First-principles data

Hf2CN(11-20) surface (No. 166), film 6.4 angstroms in thickness by r2SCAN -> E_vac − E_F 3.39 eV
NaCl-type ScSb(001) surface, film 8.8 angstroms in thickness by PBEsol -> E_vac − E_F 4.23 eV
PdNi3(110) surface (No. 47), film 6.2 angstroms in thickness by LDA -> E_vac − E_F 5.37 eV
3R-MoSSe (R3m), sheet, 5 layers by PBE+D3(BJ) (remark: doubtful) -> E_vac − E_F 3.55 eV
Ca3Hg2 (P4/mbm), (100) surface, 16.7 Å film by PBEsol -> E_vac − E_F 3.05 eV
Si2CGe (P3m1), (11-20) surface, 5.2 Å film by rev-vdW-DF2 -> E_vac − E_F 5.29 eV
1T-IrTe2(10-10) surface, film 13.6 angstroms in thickness by optB88-vdW -> E_vac − E_F 4.89 eV [lab value: IrTe2 (P-3m1): work function = 5.3 eV (single crystal, (001) face, 298 K, photoemission secondary-electron edge)]
beta-MoB2(11-20) surface, film 6.0 angstroms in thickness by PBEsol -> E_vac − E_F 4.87 eV
L12 MnPt3(111) surface, film 8.9 angstroms in thickness by r²SCAN+rVV10 -> E_vac − E_F 5.23 eV
PtSeTe(11-20) surface (No. 156), film 7.8 angstroms in thickness by r2SCAN -> E_vac − E_F 5.11 eV
LaFeSi (P4/nmm), (100) surface, 6.1 Å film by r2SCAN (remark: doubtful) -> E_vac − E_F 2.69 eV [lab value: LaFeSi (P4/nmm): work function = 3.2 eV (powder)]
B2 RhAl (Pm-3m), (110) surface, 8.5 Å film by LDA -> E_vac − E_F 4.91 eV